{"formula": "Mn2TiS4", "sg": "Cm", "xc": "r²SCAN", "remark": "doubtful", "volume per atom [Å³/atom]": 18.6}
{"formula": "SrCaCu2P2", "sg": "No. 164", "xc": "r²SCAN", "volume per atom [Å³/atom]": 19.5}
{"formula": "Mg7In2", "sg": "P-31m", "xc": "MACE-MPA-0 (machine-learned potential)", "volume per atom [Å³/atom]": 23.4}
{"formula": "BaSr3Cu4O8", "sg": "No. 8", "xc": "PBEsol", "volume per atom [Å³/atom]": 14.6}
{"formula": "MoPt3", "sg": "No. 194", "xc": "MACE-MPA-0 (machine-learned potential)", "volume per atom [Å³/atom]": 15.2}
{"formula": "Ti6Bi2P", "sg": "No. 189", "xc": "r²SCAN", "volume per atom [Å³/atom]": 18.2}
{"formula": "Na3CrSiCO7", "sg": "No. 11", "xc": "HISS", "volume per atom [Å³/atom]": 11.4}
{"formula": "Heusler ZrNi2Ga", "sg": "Fm-3m", "xc": "r²SCAN", "volume per atom [Å³/atom]": 13.9, "experiment": "volume 14.21 Å³/atom (diffraction)"}
{"formula": "Mg2HgZn2Se5", "sg": "No. 119", "xc": "r²SCAN", "volume per atom [Å³/atom]": 25.4}
{"formula": "Pt7Ag4", "sg": "No. 12", "xc": "PBEsol", "volume per atom [Å³/atom]": 15.5}
{"formula": "HfIr3", "sg": "Pm-3m", "xc": "SevenNet-0 (machine-learned potential)", "volume per atom [Å³/atom]": 15.6, "experiment": "volume 15.13 Å³/atom (diffraction)"}
{"formula": "NbCoTe2", "sg": "No. 156", "xc": "LDA", "volume per atom [Å³/atom]": 22.2, "experiment": "NbCoTe2 (Cmce): volume 22.05 Å³/atom (diffraction)"}